{"compound": "ordered Hf₀.₅Zr₀.₅O₂", "space_group": "P4̄m2, tetragonal", "system": "+0.8% isotropic strain within the (001) plane", "method": "PET-MAD-S 1.6 (machine-learned potential)", "volume [Å³/atom]": 11.4}
{"compound": "NaNbS₂", "space_group": "P6₃/mmc, hexagonal", "method": "PW91", "volume [Å³/atom]": 18.1, "observed": "volume 17.81 Å³/atom (diffraction)"}
{"compound": "Ba₂TiSiO₆", "space_group": "Fm3̄m, cubic", "method": "DFT (r2SCAN)", "volume [Å³/atom]": 11.7}
{"compound": "Fe₇Co₄Ni₃", "space_group": "P4/mmm, tetragonal", "method": "MEAM (force field)", "volume [Å³/atom]": 11.6}
{"compound": "PbBeS₂", "space_group": "I4/mcm, tetragonal", "method": "DFT (r2SCAN)", "volume [Å³/atom]": 19.3}
{"compound": "ordered HgSe₀.₅S₀.₅", "space_group": "P4̄m2, tetragonal", "system": "-1.2% isotropic strain within the (100) plane", "method": "DFT (PBE)", "volume [Å³/atom]": 28.7}
{"compound": "ordered Ga₀.₅Al₀.₅As₀.₅Sb₀.₅", "space_group": "R3m, rhombohedral", "system": "-2% isotropic strain within the (0001) plane", "method": "PET-OMat-S (machine-learned potential)", "volume [Å³/atom]": 26.3}
{"compound": "ScBi2FeO6", "space_group": "R3", "system": "-1% biaxial strain in the (0001) plane", "method": "DFT (PBE)", "volume [Å³/atom]": 13.4}
{"compound": "ordered W₀.₇₅Mo₀.₂₅Te₂", "space_group": "Pm, monoclinic", "method": "PBE+D3(BJ)", "volume [Å³/atom]": 24.4}
{"compound": "ScVPSb", "space_group": "P6₃mc, hexagonal", "system": "under 10 GPa", "method": "PET-MAD-S 1.6 (machine-learned potential)", "volume [Å³/atom]": 17.1}
{"compound": "PbSi₂N₄", "space_group": "I4̄2d, tetragonal", "method": "DFT-LDA", "volume [Å³/atom]": 11.6}
{"compound": "AlBiO₃", "space_group": "R3̄, rhombohedral", "system": "+2.4% isotropic strain within the (0001) plane", "method": "r2SCAN+D4", "volume [Å³/atom]": 14.3}
{"compound": "Ag2Te", "space_group": "I4/mmm", "method": "r2SCAN+rVV10", "volume [Å³/atom]": 24.5, "observed": "Ag2Te (P21/c): volume 22.61 Å³/atom (diffraction)"}
{"compound": "GeSi₂N₄", "space_group": "P2₁/m, monoclinic", "system": "under 5 GPa", "method": "DFT (PBEsol)", "volume [Å³/atom]": 10.8}
{"compound": "cubic boron nitride", "method": "PBE+D3(BJ)", "volume [Å³/atom]": 5.9, "observed": "volume 5.91 Å³/atom (diffraction)"}
{"compound": "ordered MoS₀.₅SeTe₀.₅", "space_group": "P3m1, trigonal", "system": "-1.5% isotropic strain within the (0001) plane", "method": "PET-MAD-S 1.6+D3(BJ) (machine-learned potential)", "volume [Å³/atom]": 20.5}
{"compound": "Rh2O3(II)-type diindium trioxide", "system": "uniaxial strain ∥ [001]: -2.4%", "method": "CHGNet 0.3.0+D3(BJ) (machine-learned potential)", "volume [Å³/atom]": 12.5, "observed": "unstrained In2O3 (R-3c): volume 12.61 Å³/atom (diffraction)"}
{"compound": "CsLuTi2O6", "space_group": "Amm2", "system": "at 3 GPa", "method": "DFT (PBEsol)", "volume [Å³/atom]": 12.1}
{"compound": "ordered Ba₀.₅Ca₀.₅Al₃.₅Ga₀.₅", "space_group": "P2, monoclinic", "system": "-2% isotropic strain within the (010) plane", "method": "DFT (PBE)", "volume [Å³/atom]": 22.1}
{"compound": "Nb₂Cr₂CN", "space_group": "P4mm, tetragonal", "system": "uniaxial strain ∥ [100]: -3%", "method": "DFT (r2SCAN)", "volume [Å³/atom]": 11.1}
{"compound": "Li₂Ag₄O₃", "space_group": "P3̄m1, trigonal", "system": "under 8 GPa", "method": "DFT (PBEsol)", "volume [Å³/atom]": 11.4}
{"compound": "ZrBeSi", "space_group": "P63/mmc", "method": "CHGNet 0.3.0 (machine-learned potential)", "volume [Å³/atom]": 14.8}
{"compound": "InGa₂As₂Sb", "space_group": "Imm2, orthorhombic", "method": "PET-OMat-S (machine-learned potential)", "volume [Å³/atom]": 27.7}
{"compound": "HfV₄C₃", "space_group": "P6₃/mmc, hexagonal", "system": "uniaxial strain ∥ [0001]: -1%", "method": "DFT (PBEsol)", "volume [Å³/atom]": 10.9}